HSE06 gives N₅NbSr₅ (space group No. 57) a calculated minimum direct energy gap of 2.26 eV, a ρ of 4.69 g/cm3 and a formation energy ΔEcp relative to the most competing phases of -70 meV atom⁻¹.
HSE06 predicts that ClSSb (space group No. 62) has a calculated minimum direct energy gap of 2.52 eV.
r2SCAN gives Li₅O₆Pt (space group No. 12) a calculated minimum direct energy gap of 0.35 eV.
HSE06 predicts that SrTaSbO6 (space group P-6c2) has a calculated minimum direct energy gap of 4.83 eV.
r2SCAN gives LiInMo4S8 (space group F-43m) a calculated minimum direct energy gap of 1.22 eV.
HSE06 predicts that Ge₂H₃I₃ (space group No. 1) has a calculated minimum direct energy gap of 2.62 eV.
r2SCAN+U+rVV10 gives Br₇F₃Fe₄ (space group No. 1) a calculated minimum direct energy gap of 1.69 eV.
HSE06 gives CNa₂S₃ (space group No. 15) a calculated minimum direct energy gap of 2.82 eV.
r2SCAN predicts that NiO₆Sr₂Te (space group No. 2) has a calculated minimum direct energy gap of 2.27 eV. Measurements on NiO6Sr2Te (C2/m) find a band gap of 3.71 eV (powder, 298 K, diffuse reflectance).
HSE06 gives MoTeSe (space group P-3m1) a calculated minimum direct energy gap of 1.62 eV.
HSE06 predicts that Br₆CdMgRb₂ (space group No. 83) has a calculated minimum direct energy gap of 3.45 eV.
HSE06 predicts that Tl2PbSnF6 (space group R3) has a calculated minimum direct energy gap of 4.05 eV.